Calculated properties

Sr2NiWO6 [I4/m], (100) surface, 11.2 Å film; r2SCAN+rVV10 (remark: not the ground state); maximum spin magnetic moment on a single atom: 1.614 μB
WTe$_{2}$ (tungsten ditelluride), neutral $\mathrm{V_{W}}$ defect in a sheet, 36-atom supercell; PBEsol; maximum spin magnetic moment on a single atom: 0.093 μB
Rb$_{2}$PdC$_{2}$ [P$\bar{3}$m1, no. 164], $\mathrm{B_{C}}$ defect, -0.75% (0001) epitaxial strain, dopant fraction 1/12; PBE; maximum spin magnetic moment on a single atom: 0.256 μB
Ni$_{4}$TiSiO$_{8}$ [F$\bar{4}$3m, no. 216]; PBE; maximum spin magnetic moment on a single atom: 1.560 μB
CdCl2-type manganese(II) chloride, 2D sheet, thickness of 3 layers; LDA (VWN)+U (remark: not the ground state); maximum spin magnetic moment on a single atom: 4.571 μB
MnCo$_{2}$ZnF$_{8}$ [Pm, no. 6]; HSEsol; maximum spin magnetic moment on a single atom: 4.645 μB
Fe$_{2}$CoNi$_{2}$ [I4mm, no. 107], $\mathrm{Al_{Fe}}$ defect (next to 8 Fe and 4 Ni), dopant: Al, 10%; PBEsol; maximum spin magnetic moment on a single atom: 2.358 μB
In$_{4}$Sb$_{3}$As [P$\bar{4}$3m, no. 215], neutral $\mathrm{V_{In}}$ defect, 32-atom supercell; LDA; maximum spin magnetic moment on a single atom: 0.119 μB
GeSiS$_{4}$ [I$\bar{4}$, no. 82], $\mathrm{B_{Ge}}$ defect, on 1 of 5 sublattice sites; PBE+D3; maximum spin magnetic moment on a single atom: 0.153 μB
HfS2, Sb substituting for S in a sheet, 4.17% Sb; HSE06; maximum spin magnetic moment on a single atom: 0.284 μB
FeNbO$_{4}$ (iron(III) niobate) [Cmmm, no. 65]; PBE; maximum spin magnetic moment on a single atom: 3.737 μB
SiO$_{2}$ (silica) [C2, no. 5], neutral $\mathrm{V_{Si}}$ defect (site 1 of 3), 24-atom supercell; PBEsol (remark: doubtful); maximum spin magnetic moment on a single atom: 0.813 μB
β-cesium chloride, neutral $\mathrm{V_{Cl}}$ defect, 32-atom supercell; PBE; maximum spin magnetic moment on a single atom: 0.160 μB
Ba2RuSnO6 [P4/mmm]; HSE06 (remark: doubtful); maximum spin magnetic moment on a single atom: 1.130 μB
MgFeF$_{4}$, (100)-oriented film, t$_{film}$ ≈ 10 Å, surface ∥ parent {110}_tet, Cl replacing the outermost F; revPBE; maximum spin magnetic moment on a single atom: 3.703 μB
spinel CdCr2S4 [Fd-3m]; LDA; maximum spin magnetic moment on a single atom: 3.159 μB; vs measured: ordered moment = 3 μB (normal cubic spinel, single crystal, for Cr, 2 K, SQUID magnetometry)
LiCrF$_{4}$ [P2/m, no. 10]; PBEsol; maximum spin magnetic moment on a single atom: 2.319 μB
TaVO$_{5}$ [P2$_{1}$/m, no. 11], $\mathrm{N_{O}}$ defect (site 2 of 5), dopant: N, 10%; r2SCAN (remark: doubtful); maximum spin magnetic moment on a single atom: 0.507 μB
Bi$_{2}$MnAlO$_{6}$ [R3, no. 146]; HSEsol; maximum spin magnetic moment on a single atom: 3.444 μB
Pb$_{2}$HfTiO$_{6}$ [I4mm, no. 107], $\mathrm{In_{Pb}}$ defect, on 1 of 8 sublattice sites; r2SCAN (remark: doubtful); maximum spin magnetic moment on a single atom: 0.176 μB
MnBi$_{2}$Te$_{4}$ [R$\bar{3}$m, no. 166], 2D sheet, layer number N = 1; rev-vdW-DF2; maximum spin magnetic moment on a single atom: 4.162 μB
Bi2VAsO8 [C2], neutral H interstitial, 24-atom cell; PBE (remark: doubtful); maximum spin magnetic moment on a single atom: 0.915 μB
EuGe$_{2}$ (europium digermanide) [P6/mmm, no. 191], (11$\bar{2}$0) surface plane, film thickness 8.8 Å; PBE; maximum spin magnetic moment on a single atom: 6.571 μB
Sr$_{2}$GaVO$_{6}$ [Fm$\bar{3}$m, no. 225], neutral $\mathrm{Ga_{V}}$ defect, 40-atom supercell; r2SCAN; maximum spin magnetic moment on a single atom: 0.005 μB